Task: estimate the r²SCAN result for Ti6CO2 (P-31m).
Answer: average volume per atom 12.4 Å³/atom

Task: estimate the r²SCAN+rVV10 result for Hf8ON2 (C2/m).
Answer: formation enthalpy -1.31 eV per atom

Q: What does r²SCAN give for lithium beryllium silicate (Li2BeSiO4) (C222_1)?
A: The electronic contribution to the dielectric constant from r2SCAN is 2.64.

Q: What does r²SCAN+D4 give for the (101) AlC4N2H4Br3 surface (C2/c)?
A: The surface energy σ is 0.19 J m-2.

Task: estimate the DD-r²SCANH with spin-orbit coupling result for xenon fluoride nitrate (XeNO3F) (P2_1/c).
Answer: computed band gap 6.37 eV

Task: estimate the r²SCAN result for GaTi8N4 (I4/m).
Answer: modulus of rigidity 74 GPa and E-modulus 196 GPa

Task: estimate the r²SCAN result for a (102)-oriented surface of BaYFe2O5 (barium yttrium iron oxide) (Pmma).
Answer: surface energy σ 0.95 J m-2

Task: estimate the r²SCAN result for Na2MnSe2 (sodium manganese selenide) (Ibam) (elements: metals).
Answer: formation energy E_f of the most favorable swap defect between two different elements 1.62 eV

Q: What does DD-RSH-CAM with spin-orbit coupling give for B15AsSe16 (Cm)?
A: The computed band gap is 1.67 eV.

Q: What does r²SCAN+rVV10 give for SrBiS2F (P4/nmm)?
A: The magnetic moment per atom is 0.00 μB/atom.

When LaScO3 (Pnma) is measured, the band gap is 6.0 eV (onset of optical conductivity) and the density is 5.786 g/cm³ (perovskite, from unit-cell volume).
Task: estimate the HSE06 result for orthorhombic lanthanum scandate.
Answer: computed minimum vertical gap between the valence and conduction bands 5.87 eV, D_calc 5.81 g/cc and ΔE vs. competing phases -43 meV/atom

Task: estimate the r²SCAN result for Mg3Ta2O8 (magnesium tantalum oxide) (C2/c).
Answer: energy gain on self-trapping of an excess electron 0.89 eV and separation between the self-trapped electron level and the bottom of the conduction band 2.15 eV

Q: What does r²SCAN+rVV10 give for Ca2BiCrO6 (calcium bismuth chromium oxide) (P2_1/c)?
A: The magnetic moment per atom is 0.00 μB/atom.

Task: estimate the r²SCAN result for the (110) chalcopyrite SnMgAs2 surface (I-42d).
Answer: E_ad (intact CH4, r2SCAN) -0.14 eV

Task: estimate the r²SCAN+rVV10 result for Nb3S2 (I4/mmm).
Answer: formation enthalpy -0.89 eV per atom

Task: estimate the r²SCAN result for Zn5SeS4 (I-4m2).
Answer: magnetic moment per atom 0.00 μB/atom